Computed values

K2PbTiO4 (potassium lead titanium oxide) in I-4m2 | MACE-MPA-0 (machine-learned potential) (remark: without LO-TO splitting) | maximum zone-center phonon frequency (no LO-TO splitting): 616 cm^-1
CdN2Si in P-6m2 | PBE+D3(BJ) | total density of states (TDOS) at EF: 0.495 states/eV per atom | average vF: 3.666 10⁵ m/s
delta-NTa | DFT (LDA) | average volume per atom: 10.3 Å^3/atom [experiment: NTa (P6/mmm): volume 11.28 Å³/atom (diffraction)]
InBeN (indium beryllium nitride) in P21/c, lattice parameters set to LiBeN values | r2SCAN+D4 | computed Eg: 0.00 eV
CHf4N3 in R-3m, +3% uniaxial strain parallel to [0001] | DFT-PBEsol | lattice parameter a: 3.175 Å | lattice parameter c: 32.22 Å | density: 13.60 g cm⁻³ | mean nearest-neighbour distance: 2.259 Å | minimum distance from N to its nearest neighbors: 2.258 Å | longest N–X distance (X = first-shell neighbor): 2.312 Å
BaAlSi (barium aluminum silicide) in P-6m2 | vdW-DF2 (remark: without LO-TO splitting) | maximum zone-center phonon frequency (no LO-TO splitting): 382 cm^-1
rock-salt BiSc, -0.5% uniaxial strain parallel to [111] | DFT-PBEsol | mean density of states in a window of roughly ±0.2 eV centred on EF: 0.198 states/eV per atom | average vF: 6.488 10⁵ m/s | energy relative to the unstrained structure: 0.139 meV/atom | uniaxial stress σ (positive in tension): -0.307 GPa
In2ScAlO6 (indium scandium aluminum oxide) in P-6m2 | DFT-PBEsol | lattice parameter a: 3.358 Å | lattice parameter c: 12.13 Å | density: 5.574 g cm⁻³ | mean nearest-neighbour distance: 2.001 Å
L10 NiFe in P4/mmm | DFT-PBEsol | net magnetization: 1.59 μB per atom [experiment: NiFe (alloy, Fm-3m): saturation moment per atom 1.64 μB (magnetic induction)]
ordered CdS0.5Se0.5 in Amm2 | rVV10 | heat of formation: -0.44 eV per atom
α-quartz SiO2 in P3221, -2.4% biaxial strain in the (0001) plane | DFT-PBEsol | lattice parameter a: 4.839 Å | lattice parameter c: 5.478 Å | density: 2.694 g cm⁻³ | mean nearest-neighbour distance: 1.620 Å | minimum distance from Si to its nearest neighbors: 1.620 Å | longest Si–X distance (X = first-shell neighbor): 1.625 Å [experiment: unstrained SiO2 (α-quartz, P3121): a = 4.91, c = 5.371 Å (natural mineral, XRD Rietveld); unstrained SiO2 (β-quartz (low-temperature form, trigonal), P3121): density 2.65 g/cm³ (293 K)]
β-Mg3As2 in P-3m1 | GW (G0W0@PBE) | computed direct gap Eg,dir: 1.641 eV [experiment: Mg3As2 (cubic, Ia-3): band gap 2.6 eV]
NaReO4 (sodium rhenium oxide) in I41/a, lattice parameters set to AgReO4 values | RPBE (remark: doubtful) | reciprocal of the direction-averaged inverse hole effective mass: 5.128 m_e
Nb5N6 in P63/mcm | DFT (LDA) | mean density of states in a window of roughly ±0.4 eV centred on EF: 0.292 states/eV per atom
ordered W0.75Mo0.25S2 in Pmm2 | PBE+D3(BJ) | heat of formation: -0.96 eV per atom
CaHfO6PbTi in I-4 | DFT-PBE | average volume per atom: 12.9 Å^3/atom
ordered Hf0.5Zr0.25Ti0.25N in P2/m, +2% equibiaxial strain in (100) | SCAN | computed Eg: 0.00 eV
Ni3SO6 in R3, +0.75% biaxial strain in the (0001) plane | DFT-HSE06 (remark: not the ground state) | maximum local spin moment: 1.711 Bohr magnetons
intermetallic Ag5CuSn2 in Pmm2 | DFT-PBE | mean density of states in a window of roughly ±0.2 eV centred on EF: 0.295 states/eV per atom
O3SiSn in Cm | DFT-PBEsol | heat of formation: -2.03 eV per atom
LiH (lithium hydride) in P63/mmc | MACE-MPA-0 (machine-learned potential) | average volume per atom: 9.6 Å^3/atom [experiment: LiH (Fm-3m): volume 8.16 Å³/atom (diffraction)]
HfSeTe in P3m1, +3% uniaxial strain along [1-100], other dimensions held | PBE+D3(BJ) | mean density of states in a window of roughly ±0.2 eV centred on EF: 0.172 states/eV per atom | average vF: 3.677 10⁵ m/s | energy relative to the unstrained structure: 6.089 meV/atom | uniaxial stress σ (positive in tension): 2.530 GPa
ordered Cd0.5Zn0.5O in P3m1 | DFT-PBEsol | lattice parameter a: 3.378 Å | lattice parameter c: 16.85 Å | density: 6.277 g cm⁻³ | mean nearest-neighbour distance: 2.045 Å | minimum distance from Zn to its nearest neighbors: 1.940 Å | longest Zn–X distance (X = first-shell neighbor): 2.029 Å
ordered Ga0.5Al0.5N in P3m1, P3m1 atomic arrangement with 33% mixed pairs | PBEsol+D3 (remark: doubtful: it includes the strain energy of another functional's geometry) | energy per atom referenced to the P3m1-ordered phase with 17% unlike pairs: 0.387 meV/atom